DFT results

Within r²SCAN, TaFeCo4 [P3m1] is found to have an E_f of -0.04 eV atom⁻¹.
Within r2SCAN+rVV10, TlIn3Te5 [R32] is found to have an E_f of -0.44 eV atom⁻¹.
sodium metaniobate (NaNbO3) [P-31c] was studied in r2SCANh, where its E_f equals -2.71 eV atom⁻¹. Experimentally, NaNbO3 (Pbcm) has a formation enthalpy of -1315.9 kJ/mol (298 K).
Within r2SCAN+rVV10, Cs5As6F [P-6m2] is found to have an E_f of -0.93 eV atom⁻¹.
Within DFT-LDA, LaTiN2 [P4/nmm] is found to have an E_f of -1.78 eV atom⁻¹.
IrPt3Cu4As [Amm2] was studied in r²SCAN, where its E_f equals -0.07 eV atom⁻¹.
Within r2SCAN+rVV10, Si3O6S [Cmm2] is found to have an E_f of -2.69 eV atom⁻¹.
Pb3BiNiNb3O13 [Pc] was studied in r²SCAN, where its E_f equals -2.12 eV atom⁻¹.
yttrium heptatantalate (YTa7O19) [P-6c2] was studied in HSE, where its E_f equals -3.04 eV atom⁻¹.
MnFe3Si4 [R3] was studied in r²SCAN, where its E_f equals -0.28 eV atom⁻¹.
Within r²SCAN, Ni2B [I4/mcm] is found to have an E_f of -0.29 eV atom⁻¹. In experiments on it, the formation enthalpy is -0.22 eV/atom (tetragonal, 298 K).
WRuSi [Pnma] was studied in r²SCAN, where its E_f equals -0.30 eV atom⁻¹.
Within r²SCAN, Sc2Ru3In [P-3m1] is found to have an E_f of -0.42 eV atom⁻¹.
Within r²SCAN, lithium indium disulfide (LiInS2) [I41/amd] is found to have an E_f of -1.06 eV atom⁻¹.
Within r²SCAN, TaNiIr [Pnma] is found to have an E_f of -0.52 eV atom⁻¹.
Cs2Te2Se [Cc] was studied in GGA-PBEsol, where its E_f equals -0.80 eV atom⁻¹.
Cs2RbCa2VMo2O12 [Cc] was studied in r²SCAN, where its E_f equals -2.60 eV atom⁻¹.
Within r²SCAN, CaV2O6 [C2/m] is found to have an E_f of -2.81 eV atom⁻¹. When it is measured, the formation enthalpy is -2329 kJ/mol (298 K, Kubaschewski's thermochemical tables).
W2MnB2 [P4/mbm] was studied in r²SCAN, where its E_f equals -0.43 eV atom⁻¹.
Within r²SCAN, spinel CuIn5S8 is found to have an E_f of -0.74 eV atom⁻¹.
Within HSEsol, ordered Hg0.5Cd0.5Se0.5S0.5 [R3m] is found to have an E_f of -0.52 eV atom⁻¹.
NbAlB4 [P6/mmm] was studied in GGA-PBEsol, where its E_f equals -0.43 eV atom⁻¹.
Sc3TiN4 [Cmmm] was studied in r²SCAN, where its E_f equals -2.12 eV atom⁻¹.
ScRuSb [P42/mmc] was studied in r²SCAN, where its E_f equals -0.63 eV atom⁻¹.
Within r²SCAN, ScZr2C3 [C2/m] is found to have an E_f of -0.79 eV atom⁻¹.
Within HSE, KTlZnSiTe4 [I222] is found to have an E_f of -0.54 eV atom⁻¹.
Within r²SCAN, RbBa3O2 [Cmcm] is found to have an E_f of -1.80 eV atom⁻¹.
Within HSE, ZnBe4Te5 [I-4m2] is found to have an E_f of -0.51 eV atom⁻¹.
Within r2SCAN+rVV10, AlGe8Sb [Pmn21] is found to have an E_f of -0.01 eV atom⁻¹.
Within r2SCAN+rVV10, LiTaFeGe [F-43m] is found to have an E_f of -0.19 eV atom⁻¹.
RbKAs [R-3m] was studied in r²SCAN, where its E_f equals -0.47 eV atom⁻¹.
Within r²SCAN, ZnBeSi2N4 [I-4] is found to have an E_f of -1.13 eV atom⁻¹.